Computed values

tetragonal CuNiCaP2 (P4/nmm) | r2SCAN | magnetic moment: 0.00 μB/atom
orthorhombic LaCrO3 (lanthanum chromium oxide) (Pnma), temperature: 300 | r2SCAN | share of the heat-carrying phonons' scattering that is by four-phonon collisions at 300 K by the Boltzmann equation in r2SCAN: 6.0 % | free path beyond which half of the heat is carried at 300 K by the Boltzmann equation in r2SCAN: 44.9 nm
tetragonal Ag2BaSiTe4 (I-42m) | r2SCAN | magnetic moment: 0.00 μB/atom
rhombohedral Al2LiNa5F12(0001) surface (R3) | r2SCAN (remark: may be polar) | surface energy: 0.78 J/m2
cubic CsAlO2 (cesium aluminate) (Fd-3m) | r2SCAN | volume: 16.8 Å³/atom [measured: volume = 16.60 Å³/atom (diffraction)]
CrRhMoO6 (P42nm) | r2SCAN+U | formation energy: -1.78 eV/atom
Ni2AlSi3 (P-4m2) | r2SCAN | magnetic moment: 0.00 μB/atom
half-Heusler BiNiY | r2SCAN | volume: 22.4 Å³/atom
monoclinic ordered Hg0.25Zn0.75Sb2 (P21) | HSE06 | calculated band gap: 0.99 eV
tetragonal Nb2Ge (I4/mcm) | r2SCAN | logarithmic mean energy of the phonons that couple in r2SCAN: 16.5 meV | London penetration depth without defects in r2SCAN: 78 nm | coherence length without defects in r2SCAN: 49 nm | spread of the superconducting gap over the Fermi surface in r2SCAN: 78 % | product of λ and the phonons' mean square energy in r2SCAN: 251 meV²
Cu5AlSi (Cm) | r2SCAN | density: 7.44 g/cm³ | energy above competing phases: 28 meV/atom | cohesive energy: 4.08 eV/atom | states at Fermi level: 0.22 per eV per atom
orthorhombic Al2Be2CSe2S (Pmm2), temperature: 300 | Boltzmann equation in r2SCAN | mean lattice thermal conductivity in r2SCAN at 300 K: 50.1 W/(m K) | lattice thermal conductivity in its worst direction at 300 K by the Boltzmann equation in r2SCAN: 28.91 W/(m K) | ratio of the best direction's lattice thermal conductivity to the worst's at 300 K by the Boltzmann equation in r2SCAN: 2.15 | mean width of the phonons, as a share of their frequency, at 300 K by the Boltzmann equation in r2SCAN: 0.30 % | share of the lattice thermal conductivity that is tunnelling between modes at 300 K by the Boltzmann equation in r2SCAN: 0.15 %
chalcopyrite silver indium telluride, temperature: 300 | Boltzmann equation in the hybrid HSE06 | mean lattice thermal conductivity at 300 K by the Boltzmann equation in HSE06: 2.34 W/(m K) | lattice thermal conductivity in its worst direction at 300 K by the Boltzmann equation in HSE06: 2.31 W/(m K) | ratio of the best direction's lattice thermal conductivity to the worst's at 300 K by the Boltzmann equation in HSE06: 1.04 | mean width of the phonons, as a share of their frequency, at 300 K by the Boltzmann equation in HSE06: 4.20 % | share of the lattice thermal conductivity that is tunnelling between modes at 300 K by the Boltzmann equation in HSE06: 4.00 % [measured: thermal conductivity = 0.015 W/(cm K) (chalcopyrite)]
RbCrN2 (Fd-3m), spin-orbit: if heavy | isotropic Eliashberg theory in r2SCAN | superconducting temperature by isotropic Eliashberg theory in r2SCAN, with any correction for spin-orbit coupling: 2.8 K
orthorhombic Y5Si3N9(100) surface (Cmce) | r2SCAN (remark: may be polar) | surface energy: 1.63 J/m2
monoclinic ordered In0.2Al0.8As (P21) | r2SCAN+rVV10 | magnetic moment: 0.00 μB/atom
orthorhombic ZnLuRbF6 (Imma) | PBE0 | formation energy: -3.35 eV/atom
monoclinic LiScF4 (lithium scandium tetrafluoride) (P2/c), temperature: 300 | Boltzmann equation in PET-MAD, on a structure that the potential relaxed and DFT didn't | mean lattice thermal conductivity at 300 K by the Boltzmann equation in a learned potential: 2.53 W/(m K) | lattice thermal conductivity in its best direction at 300 K by the Boltzmann equation in a learned potential: 2.82 W/(m K) | lattice thermal conductivity in its worst direction at 300 K by the Boltzmann equation in a learned potential: 2.37 W/(m K) | ratio of the best direction's lattice thermal conductivity to the worst's at 300 K by the Boltzmann equation in a learned potential: 1.19 | mean lattice thermal conductivity with one isotope of each element at 300 K by the Boltzmann equation in a learned potential: 2.53 W/(m K) | mean width of the phonons, as a share of their frequency, at 300 K by the Boltzmann equation in a learned potential: 6.00 %
monoclinic Ca3Ge2Cl12 (C2/m) | HSE06 | calculated band gap: 4.86 eV
cubic HgTe2 (Pa-3) | r2SCAN+rVV10 | formation energy: -0.01 eV/atom
cubic V6GeAs (Pm-3), spin-orbit: if heavy | linear response in r2SCAN | electron-phonon coupling λ: 0.90
monoclinic Hf5MgN6 (C2/m) | r2SCAN | resistivity at 300 K: 22.1 μΩ cm
rhombohedral BiPd3Te (R3) | r2SCAN | magnetic moment: 0.00 μB/atom
monoclinic Na7CN2 (C2/m) | r2SCAN | formation energy: -0.26 eV/atom
orthorhombic AgNbO3 (silver niobium oxide) (Pmc21) | an optimally tuned hybrid (PBE-based, with a spin-orbit correction) | calculated excess of the least direct gap over the band gap, by the optimally tuned hybrid: 0.14 eV
Nb2V4O9 (P-3c1) | r2SCANh | largest atomic moment: 1.91 μB | magnetisation: 0.00 T
monoclinic ordered Sn0.125Ge0.875B3 (Cm), gap: HSE06, wavelength: 589, thickness: 500 | r2SCAN | calculated Kane energy of the transition across the least direct gap: 0.07 eV
tetragonal PdCa4 (I4/mmm) | r2SCAN | bulk modulus: 22 GPa
CsBa5Ta4Nb2O18 (P4/mmm) | r2SCAN | least plasma energy over polarisations: 2.83 eV | ratio of the second-greatest to the greatest of the three principal plasma energies: 1 | share of sunlight that a flat surface absorbs: 41 % | transmittance of daylight through a film 10 nm thick: 97 % | plasmonic quality −ε1/ε2 at 633 nm: 2.29 | reflectance at 633 nm: 66 %
Ga8Te7Se5 (P1) | r2SCAN+rVV10 | shear modulus: 20 GPa | Young's modulus: 50 GPa
orthorhombic ReHfB4 (Pbam) | r2SCAN | formation energy: -0.56 eV/atom
MnCu3 (I4/mmm) | phonons alone in PBEsol, with the spins held in order, at 300 K | phonon-limited resistivity at 300 K: 14.82 μΩ cm | phonon-limited mean free path of electrons at 300 K: 13.4 nm